formula  symmetry  method  cell volume per atom [A^3/atom]  experiment
Nb1 Ta3 Zn8  P3m1, No. 156  DFT (r2SCAN)  15  -
As4 Ba3 Ca2  C2/m, No. 12  r2SCAN+rVV10  32  -
Ba4 Cd3 S10 Tb2  Cmc21, No. 36  r2SCAN+rVV10  26  -
Cl6 Hg1 Na2 Sn1  R3, No. 146  r2SCAN+rVV10  26  -
Al1 Au2 Te3  Cc, No. 9  r2SCAN+rVV10  30  -
CuCd2NpO6  C2/m  r2SCAN+U  13  -
Cu1 O9 Rh2 Sr4  C2, No. 5  r2SCAN+U  14  -
In6 Rh1 Zn2 Zr2  P4/mmm, No. 123  DFT (r2SCAN)  20  -
Cl7 In2 Mg2 Rb1  C2/m, No. 12  r2SCAN+rVV10  26  -
Ge3 Mo1 Ti4  I4/mcm, No. 140  DFT (r2SCAN)  16  -
Ga5 Hf1 Ru6  Cmmm, No. 65  DFT (r2SCAN)  14  -
In1 P1 S4  I-4, No. 82  DFT (r2SCAN)  25  volume 23.87 Å³/atom (diffraction)